First-principles data

potassium aluminate [Pna21] was studied in r2SCAN, where its calculated smallest direct gap equals 4.701 eV.
GeIrF6 [R-3] was studied in SevenNet-l3i5 (machine-learned potential), where its formation energy equals -1.73 eV/atom.
Within r2SCAN, AuMg3N [Pm-3m] is found to have a volume of 15.1 Å³/atom.
Within GFN1-xTB (tight binding), HfV3C4 [Pm-3m] is found to have a volume of 9.6 Å³/atom.
Experiment gives GeO2 (P42/mnm) a band gap of 4.68 eV (rutile, 10 K, optical absorption). Within B3LYP, rutile germanium dioxide [P42/mnm] is found to have a calculated smallest direct gap of 3.650 eV.
InZrMg2 [P4/mmm] was studied in r2SCAN, where its volume equals 21.4 Å³/atom.
Within HSE06, BaCaF2 [R-3m] (-0.8% uniaxial strain along [11-20]) is found to have a volume of 26.5 Å³/atom.
InZr2Mg [Fm-3m] was studied in r2SCAN-L, where its density of states within about 0.2 eV of the Fermi level equals 0.877 states/eV per atom and its mean Fermi velocity equals 2.753 10⁵ m/s.